| formula | symmetry | case | theory | remark | result | experimental value |
|---|---|---|---|---|---|---|
| hcp Sc | P6₃/mmc, no. 194 | - | PBEsol | - | product of resistivity and electron mean free path in the ab plane 13.54 10⁻¹⁶ Ω m²; ρλ figure of merit for c-axis transport 5.100 10⁻¹⁶ Ω m² | - |
| InAl₃O₆ | R3̄, no. 148 | R3̄ ordering, 50% unlike pairs | PBE | doubtful | directionally averaged hole effective mass (harmonic mean) 1.998 m0 | - |
| CuCdZn₄O₆ | Cm, no. 8 | - | LDA | - | magnetization M 0.08 Bohr magnetons per atom | - |
| La₃TaO₇ | Cmmm, no. 65 | - | PBE | - | unit-cell edge length a 7.737 Å; lattice parameter b 11.16 Å; unit-cell edge length c 3.967 Å; crystallographic density D_x 6.876 g cm⁻³; average nearest-neighbor distance ⟨d_NN⟩ 2.174 Å | - |
| Li₈VO₆ | R3̄, no. 148 | (0001) biaxial strain, ε = +0.75% | PBEsol | - | magnetization M 0.07 Bohr magnetons per atom | - |
| YIr₂Si₂ | I4/mmm, no. 139 | 9 GPa | r²SCAN | - | frequency of the lowest Γ-point optical mode (negative values denote imaginary frequencies) 116.6 cm⁻¹ | - |
| CoNi2Si6 | P-3m1 | +0.75% biaxial strain in the (0001) plane | GFN1-xTB (tight binding) | - | strain energy 1.106 meV atom⁻¹; average in-plane stress (σ_xx + σ_yy)/2 (tensile > 0) 1.431 GPa | - |
| InCoO₃ | P4mm, no. 99 | 6 GPa | PBEsol | - | calculated band gap E_g 0.00 eV | - |
| monoclinic WO3 | P21/c | +2% biaxial strain in the (001) plane, other dimensions held | PBEsol | - | strain energy 5.224 meV atom⁻¹; average in-plane stress (σ_xx + σ_yy)/2 (tensile > 0) 4.193 GPa | - |
| NbVN₂ | P6̄, no. 174 | (0001) biaxial strain, ε = +1.5% | revPBE | - | calculated band gap E_g 0.00 eV | - |
| cubic perovskite CsCaCl₃ | - | (110) biaxial strain, ε = +3% | PBE | without LO-TO splitting | maximum zone-center phonon frequency (no LO-TO splitting) 228 cm⁻¹ | - |
| A15 Nb₃Ge | - | - | PBE | - | electronic density of states near the Fermi level (within about 0.2 eV) 1.374 states/eV per atom | - |
| FeGaO2Br2 | - | sheet | PBEsol | doubtful | electron affinity χ 5.86 eV | - |
| rhombohedral Sb2Se3 | R-3m | - | PET-OMAD-S+D3(BJ) (machine-learned potential) | - | bulk modulus K 49 GPa | Sb2Se3 (Pnma): bulk modulus 32.7 GPa (powder, pressure-volume equation of state) |
| TaNb₃Se₈ | P2/m, no. 10 | +1.5% strain applied along the [100] axis | GFN1-xTB (tight binding) | - | average volume per atom 18.5 Å3/atom | - |
| TiTaRu₂ | P4/mmm, no. 123 | - | PBEsol | - | Θ_D (elastic) 362.4 K | - |
| Ti₆Co₃Al₇ | Pmm2, no. 25 | 15 GPa | PBE | - | average volume per atom 13.4 Å3/atom | - |
| SrLa₂SnO₆ | P2₁/c, no. 14 | 6 GPa | RPBE | - | calculated band gap E_g 2.18 eV | - |
| SbTeI | P2₁/c, no. 14 | - | r2SCAN+D3(BJ) | - | electron effective mass m* 0.23 m0 | - |
| Li2BiNbO6 | R-3 | on the lattice of Li2TaNbO6 | SCAN | - | calculated minimum direct energy gap 2.083 eV | - |
| Zn₅Se₃Te₂ | Imm2, no. 44 | - | r²SCAN | - | average volume per atom 24.9 Å3/atom | - |
| Cs2AgInCl6 double perovskite | Fm-3m | +1% uniaxial strain along [111] | PBEsol | doubtful | directionally averaged hole effective mass (harmonic mean) 0.620 m0 | - |
| HgZnTe₂ | P4̄m2, no. 115 | (110) biaxial strain, ε = +1.5% | PET-OMat-S (machine-learned potential) | - | frequency of the lowest Γ-point optical mode (negative values denote imaginary frequencies) 31.25 cm⁻¹ | - |
| BaSrDyTaO₆ | F4̄3m, no. 216 | - | SevenNet-0 (machine-learned potential) | without LO-TO splitting | maximum zone-center phonon frequency (no LO-TO splitting) 822 cm⁻¹ | - |
| NaTlF₄ | R3̄m, no. 166 | - | PET-MAD-S 1.6 (machine-learned potential) | - | bulk modulus K 65 GPa | - |
| TcN | Pm-3m | at 6 GPa | PBE | - | unit-cell edge length a 4.008 Å; crystallographic density D_x 8.661 g cm⁻³; average nearest-neighbor distance ⟨d_NN⟩ 2.004 Å; shortest Tc–neighbor distance in the first coordination shell 2.004 Å; distance from technetium to the furthest atom in its first coordination sphere 2.004 Å; dilatation ΔV/V -1.747 % | - |
| AuScCl₄ | C2/m, no. 12 | - | PBE+D3(BJ) | - | average volume per atom 26.0 Å3/atom | - |
| CaMgAsI | Pmm2, no. 25 | - | PBEsol | - | frequency of the lowest Γ-point optical mode (negative values denote imaginary frequencies) 33.02 cm⁻¹ | - |
| SnO2 | I4/m | - | PBEsol | - | calculated band gap E_g 0.45 eV | SnO2 (tetragonal, P42/mnm): band gap 3.54 eV (300 K) |
| CoCu₂In | P2/m, no. 10 | in the CoCu₂Al lattice | revTPSS | - | electronic density of states near the Fermi level (within about 0.2 eV) 0.538 states/eV per atom; Fermi velocity averaged over the Fermi surface 4.111 10⁵ m/s; max. atomic spin moment m_s 0.002 μ_B | - |
| PdLi₃ | Pm3̄m, no. 221 | - | WC | - | electronic density of states near the Fermi level (within about 0.2 eV) 0.325 states/eV per atom | - |
| NiFe | P4/nmm | +2% biaxial strain in the (110) plane, other dimensions held | r²SCAN | - | magnetization M 1.73 Bohr magnetons per atom | unstrained Fe0.5Ni0.5 (alloy, Fm-3m): saturation moment per atom 1.56 μB (single crystal, 300 K, disordered, volume magnetization) |